UHg2Zn2 [I4/mmm] by PBE → site magnetic moment (max.) 2.71 μ_B, μ0M 0.00 T, magnitude of the spin polarization at the Fermi level 0.0 %, E(lowest non-FM order) − E(FM) -8.6 meV per magnetic atom
Fe₂Sr₃O₅Br₂ [I4/mmm] by r2SCAN+rVV10 → site magnetic moment (max.) 3.58 μ_B, μ0M 0.00 T, E(lowest non-FM order) − E(FM) -376 meV per magnetic atom; vs observed: ordered moment = 4.08 μB (for Fe, 4 K, neutron powder diffraction)
PdNiRbF₅ [Pmmm] by r2SCAN+U → site magnetic moment (max.) 1.74 μ_B, μ0M 0.00 T, E(lowest non-FM order) − E(FM) -24 meV per magnetic atom
Ni₃K₂Cs₂F₁₀ [I4/mmm] by r2SCAN+U → site magnetic moment (max.) 1.74 μ_B, μ0M 0.00 T, E(lowest non-FM order) − E(FM) -58.7 meV per magnetic atom
CuMgGd [P6̄2m] by r2SCAN → site magnetic moment (max.) 7.28 μ_B, μ0M 1.44 T, magnitude of the spin polarization at the Fermi level 7 %, E(lowest non-FM order) − E(FM) 15 meV per magnetic atom; vs observed: saturation moment per atom = 2.433 μB (powder, 3 K, vibrating-sample magnetometry at 80 kOe)
PaHfTe4 [P2/m] by r2SCAN+rVV10 (remark: the magnetic order is undecided) → site magnetic moment (max.) 0.81 μ_B, μ0M 0.06 T, magnitude of the spin polarization at the Fermi level 84 %, E(lowest non-FM order) − E(FM) 0.0 meV per magnetic atom
Ba2AgTaO6 [Fm-3m] by r2SCAN → site magnetic moment (max.) 0.64 μ_B, μ0M 0.00 T, E(lowest non-FM order) − E(FM) -113 meV per magnetic atom
FeMnSi₂ [P2₁] by r2SCAN → site magnetic moment (max.) 1.99 μ_B, μ0M 0.81 T, magnitude of the spin polarization at the Fermi level 68 %